Computed values

1. B₂PrRu₃ (P6/mmm, hexagonal): PBE volume per atom 13.7 Å³ per atom [experiment: volume = 13.32 Å³/atom (diffraction)]
2. IrNaO₃ (Imma, orthorhombic): r2SCAN volume per atom 10.9 Å³ per atom
3. TcW₃ (Pm3̄n, cubic): r2SCAN volume per atom 15.7 Å³ per atom
4. CeCrO₆Os (Pna2₁, orthorhombic): r2SCAN+U volume per atom 11.6 Å³ per atom
5. Hf2V2C3 (C2/m): r2SCAN volume per atom 12.1 Å³ per atom
6. HTi (Pnma, orthorhombic): PBEsol volume per atom 9.4 Å³ per atom
7. LaO₆TeV (P2₁, monoclinic), no spin: r2SCAN+rVV10 volume per atom 14.7 Å³ per atom
8. EuNa₂P₃Pt₃ (P6̄2m, hexagonal): r2SCAN+rVV10 volume per atom 19.8 Å³ per atom
9. LuVCo2Sb2 (R3m): LDA volume per atom 17.0 Å³ per atom
10. IrPtAl2 (P4/mmm): r2SCAN volume per atom 13.9 Å³ per atom
11. SOCl₂·H₂O (P2₁, monoclinic): r2SCAN volume per atom 18.1 Å³ per atom
12. K₂Se₃Ti (Cmc2₁, orthorhombic): r2SCAN volume per atom 30.2 Å³ per atom
13. BaCs₂O₄ (I4̄2d, tetragonal): r2SCAN volume per atom 23.1 Å³ per atom
14. AuBiCs (Imma, orthorhombic): r2SCAN+rVV10 volume per atom 36.3 Å³ per atom
15. HgSc₂Se₄ (Fd3̄m, cubic): r2SCAN+rVV10 volume per atom 25.4 Å³ per atom
16. CdO₇S₂ (C2, monoclinic): r2SCAN volume per atom 14.0 Å³ per atom